Simulation summary

When TiNbRu2 (space group P4/mmm) is calculated with AM05, the enthalpy of formation is -0.47 eV/atom.
We ran DFT (PBEsol) on a sheet of NbZrS2Te2 (+1.2% biaxial strain in its plane) and found that its theoretical E_gap is 0.00 eV.
When In₃ScO₆ (space group R3) is calculated with DFT (PBE), the me* is 0.26 m_e.
When ZrSi₂GeO₈ (space group P1̄) (at 12 GPa) is calculated with DFT (PBEsol), the me* is 0.68 m_e.
We ran LDA (VWN)+SOC on MoSi2 (space group Fm-3m) and found that its density of states at the Fermi level is 0.734 states/eV per atom and its average Fermi velocity is 4.212 10⁵ m/s.
We ran rSCAN on Li₅TaO₅ (space group C2/m) (+0.8% uniaxial strain along [100]) and found that its strain energy is 0.226 meV per atom and its applied uniaxial stress (σ > 0 for tension) is 1.241 GPa.
When ordered MnSe₀.₅Te₀.₅ (space group P6̄m2) is calculated with DFT-LDA (remark: doubtful), the DOS within ~0.2 eV of EF is 0.323 states/eV per atom.
When WMoO4 (space group P-6m2) (-2% biaxial strain in the (0001) plane) is calculated with optB88-vdW, the atomic volume is 11.1 Å³/atom.
We ran DFT-LDA on Al2NP (space group P-6m2) (remark: doubtful: the cell is unstable against strain in DFT) and found that its C11 is 168.6 GPa, its C12 is 227.8 GPa, its C13 is 33.50 GPa, its C33 is 53.43 GPa and its C44 is 12.10 GPa.
When Pb₃HfTi₂O₉ (space group Cmmm) is calculated with DFT (PBEsol), the atomic volume is 12.7 Å³/atom.
We ran BLYP on B2 AuMg and found that its theoretical E_gap is 0.00 eV.
We ran MACE-MPA-0+D3(BJ) (machine-learned potential) on In2SeS (space group P-3m1) (+1% biaxial strain in the (0001) plane) and found that its strain energy is 1.668 meV per atom and its mean in-plane stress (negative in compression) is 0.908 GPa.
When Pb₂Zr₂N₃F₃ (space group Pmmm) is calculated with DFT (PBE), the density ρ is 7.493 g/cm³, the mean nearest-neighbour distance is 2.284 Å, the cell length a is 4.134 Å, the length of lattice vector b is 4.254 Å, the c-axis length is 8.768 Å and the d_avg (F site to first-shell neighbours) is 2.509 Å.
When YTaBr₇Cl (space group P1) is calculated with optB88-vdW (remark: doubtful), the directionally averaged hole effective mass (harmonic mean) is 1.600 m_e.
We ran SevenNet-0+D3(BJ) (machine-learned potential) on ordered Ge₀.₅Sn₀.₅O₂ (space group Cmmm) and found that its atomic volume is 11.0 Å³/atom.
We ran DFT (PBE) on filled skutterudite LaFe₄P₁₂ (-2.4% uniaxial strain along [111], other dimensions held) and found that its mean nearest-neighbour distance is 2.277 Å, its smallest first-neighbour distance of phosphorus is 2.226 Å and its largest P–ligand distance in the first coordination shell is 2.366 Å.
When magnesium titanate (space group P4mm) is calculated with MACE-MPA-0 (machine-learned potential) (remark: without LO-TO splitting), the highest-frequency Γ mode without LO–TO splitting is 847 cm^-1. Measurements on MgTiO3 (R-3) find a highest zone-centre phonon of 714 cm⁻¹ (powder, 293 K, Raman spectroscopy).
We ran DFT (PBE) on Cd₂BeSSe₂ (space group I4̄m2) and found that its theoretical E_gap is 1.18 eV.
When ordered W₀.₅Mo₀.₅N (space group P3m1) (-1.6% biaxial strain in the (0001) plane) is calculated with r2SCAN meta-GGA, the theoretical E_gap is 0.00 eV.
When Si₅CGe₄ (space group R3m) (+2% uniaxial strain along [0001], other dimensions held) is calculated with GFN1-xTB (tight binding), the DOS within ~0.2 eV of EF is 0.069 states/eV per atom, the strain energy is 4.604 meV per atom and the applied uniaxial stress (σ > 0 for tension) is 3.481 GPa.
We ran r2SCAN+rVV10 on W₃MoGeSi₇ (space group Pmm2) (+1.5% shear strain between [001] and [010]) and found that its DOS within ~0.4 eV of EF is 0.106 states/eV per atom.
We ran r2SCAN meta-GGA on a 2D form of boron antimonide and found that its ionization energy is 4.66 eV.
We ran r2SCAN meta-GGA on ZrTaNb₄N₆ (space group C2/m) (-1% biaxial strain in the (100) plane) and found that its atomic volume is 10.9 Å³/atom.
When Y₆FeCo₃Ni₁₄ (space group R3m) is calculated with DFT (PBE), the maximum local spin moment is 2.580 Bohr magnetons.